First-principles data

Ni7SbP2 [I4/mmm] was studied in r2SCAN, where its volume per atom equals 12.0 A^3/atom.
Within r2SCAN, the strontium gold indium nitride Sr8Au3In4N5 [Immm, No. 71] is found to have a volume per atom of 23.7 A^3/atom.
Within r²SCAN+rVV10, HgTe (mercury telluride) [Pnma, No. 62] is found to have a volume per atom of 33.0 A^3/atom. In the lab, HgTe (F-43m) shows a volume of 33.85 Å³/atom (diffraction).
Within r2SCAN, the La-Y-Cu compound La3YCu4 [P4/mmm, No. 123] is found to have a volume per atom of 23.3 A^3/atom.
Li2PbMnF6 [R3] was studied in r²SCAN+U, where its volume per atom equals 11.8 A^3/atom.
L12 Pd3La [Pm-3m, No. 221] was studied in r2SCAN, where its volume per atom equals 18.5 A^3/atom. Experiment gives it a volume of 18.89 Å³/atom (diffraction).
Within r2SCAN, the lanthanum magnesium nitride La2MgN2 [I4/mmm, No. 139] is found to have a volume per atom of 19.5 A^3/atom.
the Sr-Sc-Bi compound Sr2Sc3Bi4 [P21/c, No. 14] was studied in r²SCAN+rVV10, where its volume per atom equals 28.9 A^3/atom.
Within r2SCAN, Mg2Zr2Ir3 [R-3m] is found to have a volume per atom of 18.4 A^3/atom.
Within r2SCAN, TiTcCoGe [F-43m] is found to have a volume per atom of 13.1 A^3/atom.
Rb2Au2ThSe4 [C2/m] was studied in r²SCAN+rVV10, where its volume per atom equals 28.2 A^3/atom.
Within r2SCAN, the Nb-Ni-Pt compound Nb2Ni3Pt3 [R32, No. 155] is found to have a volume per atom of 14.2 A^3/atom.